Simulation summary

r²SCAN+rVV10 gives CsH₃O₆Se₂ (P1) a computed smallest direct gap of 4.69 eV. Experimentally, CsH3O6Se2 (P-1) has an optical gap of 4.77 eV (single crystal, 293 K, optical absorption edge).
HSE06 predicts that As₂InK₂Li (Cmce) has a computed smallest direct gap of 1.37 eV.
HSE06 gives Bi₂FeTe₄ (Pnma) a computed smallest direct gap of 1.31 eV.
HSE06 gives Ba3Al10TiO20 (C2/m) a computed smallest direct gap of 5.23 eV.
HSE06 gives magnesium indium telluride (I4̄) a computed smallest direct gap of 2.01 eV.
r²SCANh predicts that alpha-anhydrous beryllium sulfate has a computed smallest direct gap of 9.10 eV, a theoretical density of 2.51 g/cm^3 and a ΔE vs. competing phases of -192 meV per atom. Measurements on it find a density of 2.44 g/cm³ (298 K).
HSE06 predicts that NdScTe₃ (Pnma) (remark: 4f levels left out) has a computed smallest direct gap of 0.42 eV.
HSE06 gives Cs₂O₇P₂Sr (C2/c) a computed smallest direct gap of 6.87 eV.
HSE06 predicts that half-Heusler AlLiSi has a computed smallest direct gap of 2.29 eV, a theoretical density of 2.00 g/cm^3 and a ΔE vs. competing phases of -99 meV per atom.
HSE06 predicts that BaY2ZnO5 (Pnma) has a computed smallest direct gap of 4.75 eV, a computed band gap with SOC of 4.75 eV, a theoretical density of 6.16 g/cm^3 and a ΔE vs. competing phases of 17 meV per atom.
HSE06 gives AlICl2 (C2/m) a computed smallest direct gap of 4.98 eV.
HSEsol predicts that GaPSZn (R3m) has a computed smallest direct gap of 2.78 eV, a computed band gap with SOC of 2.65 eV, a theoretical density of 4.18 g/cm^3 and a ΔE vs. competing phases of 28 meV per atom.
HSE06 predicts that AlGeTe3 (P-31m) has a computed smallest direct gap of 1.81 eV.
HSE06 predicts that Mg₂O₅W (Cmcm) has a computed smallest direct gap of 4.37 eV, a computed band gap with SOC of 3.98 eV, a theoretical density of 5.42 g/cm^3 and a ΔE vs. competing phases of 55 meV per atom. As measured, Mg2O5W (monoclinic) has a density of 5.6 g/cm³.
HSE06 gives yttrium gallium garnet (YGG) a computed smallest direct gap of 5.35 eV. Measurements on it find an optical gap of 5.93 eV (8 K, host exciton peak).
HSE06+D3 predicts that Al4SnSb2Te (I-42m) has a computed smallest direct gap of 1.69 eV, a computed band gap with SOC of 1.37 eV, a theoretical density of 4.35 g/cm^3 and a ΔE vs. competing phases of 57 meV per atom.
HSE06 predicts that CuK₂S₄V (Fddd) has a computed smallest direct gap of 2.52 eV.
HSE06 gives stillwellite-type LBGO (P3₁) a computed smallest direct gap of 6.10 eV.
HSE06 predicts that EuI₆Pb₂ (P3̄1m) has a computed smallest direct gap of 2.77 eV.
HSE06 predicts that Ag₂CdSeSiTe₃ (P1) has a computed smallest direct gap of 1.54 eV.
r2SCAN predicts that n = 2 Ruddlesden–Popper O₇Sr₃Ti₂ has a computed smallest direct gap of 2.63 eV.
HSE06 predicts that Cu2GaBS4 (I-4) has a computed smallest direct gap of 3.08 eV.
HSE06 predicts that alpha-SnSe (Pnma) has a computed smallest direct gap of 1.30 eV. Measurements on it find a smallest direct gap of 1.07 eV (orthorhombic (GeS-type, Pnma), single crystal, 20 K, photoreflectance).
HSE06 gives Ba4SiAs4 (P-43n) a computed smallest direct gap of 1.61 eV and a computed band gap with SOC of 1.52 eV.
HSE06 predicts that As₄Cd₂GeSn (I4̄) has a computed smallest direct gap of 0.41 eV.
HSE06 predicts that monoclinic iron(III) arsenate (P2₁/c) has a computed smallest direct gap of 4.17 eV.
HSE06 predicts that MgNa₄Se₆Si₂ (C2) has a computed smallest direct gap of 3.77 eV and a computed band gap with SOC of 3.70 eV. Experiment gives it a band gap of 2.85 eV (monoclinic) and a band gap of 2.85 eV (UV-vis-NIR diffuse reflectance).
HSE06 gives Be₂Se₃Zn (Imm2) a computed smallest direct gap of 3.57 eV, a theoretical density of 4.69 g/cm^3 and a ΔE vs. competing phases of 19 meV per atom.
r²SCAN+rVV10 predicts that Mg₂Se₄Si (Pnma) has a computed smallest direct gap of 2.58 eV.
r²SCANh predicts that Be2Ge2AsP3 (C2) has a computed smallest direct gap of 1.90 eV, a computed band gap with SOC of 1.48 eV, a theoretical density of 3.83 g/cm^3 and a ΔE vs. competing phases of 4 meV per atom.
r2SCAN gives BO₄V (C222₁) a computed smallest direct gap of 3.28 eV.
HSE06 gives Mg5CdS6 (C2/m) a computed smallest direct gap of 3.07 eV.